First-principles data

Ga3AlN4 (space group Pm), -2% biaxial strain in the (001) plane
functional: DFT-PBEsol
volume: 10.8 Å³/atom

RbBa4Sb3O (space group I4/mcm)
functional: DFT-PBE
volume: 37.9 Å³/atom

TaOS (space group Cmmm), at 4 GPa
functional: PET-OMat-S (machine-learned potential)
volume: 15.2 Å³/atom

NiAs-type molybdenum mononitride, uniaxially strained by +2.4% along [0001]
functional: DFT-PBEsol
volume: 9.9 Å³/atom
measured: unstrained MoN (P63mc): volume = 10.01 Å³/atom (diffraction)

In2S2Se (space group Cc), under biaxial strain of -3% in the (001) plane
functional: PET-MAD-S 1.6 (machine-learned potential)
volume: 22.6 Å³/atom

Nb4CrN5 (space group R-3m)
functional: DFT (LDA)
volume: 9.9 Å³/atom

WTaCo6 (space group P-6m2), at 20 GPa
functional: CHGNet 0.3.0 (machine-learned potential)
volume: 10.9 Å³/atom

hunchunite (Au2Pb)
functional: DFT-PBE
volume: 22.3 Å³/atom
measured: volume = 20.75 Å³/atom (diffraction)